rhombohedral ZnRu₄Mo₃ (R3̄m) by hybrid DFT (HSE06) → calculated band gap Eg 0.00 eV
trigonal SnY₃Mg₂ (P3̄m1), constrained to the Mg₂Y₃Al lattice by hybrid DFT (HSE06) → calculated band gap Eg 0.00 eV
PdCu (Pmmn), on the lattice of PdAg by DFT (PBEsol) → calculated band gap Eg 0.00 eV; vs experimental value: unstrained PdCu (Pm-3m): band gap = 0 eV (metallic, no gap)
tetragonal BiLi₃O₄ (I4/mmm) by GW (G0W0 from r2SCAN) → calculated band gap Eg 2.58 eV
rhombohedral AlRuBi₂O₆ (R3̄), +1.5% biaxial strain parallel to (0001) by revTPSS → calculated band gap Eg 0.00 eV
tetragonal RuCaSr₂O₆ (I4/m), (001)-plane biaxial strain: -2.4%, cell clamped out of plane by hybrid DFT (HSE06) (remark: doubtful) → calculated band gap Eg 0.64 eV
triclinic Ga₂CdS₂Se₂ (P1), constrained to the MnGa₂S₂Se₂ lattice by hybrid DFT (HSE06) → calculated band gap Eg 2.81 eV; vs experimental value: unstrained Ga2CdS2Se2 (phase not stated): band gap = 2.67 eV (300 K, direct, absorption)
hexagonal GaZnAu₆ (P6̄m2) by DFT (r2SCAN) → calculated band gap Eg 0.00 eV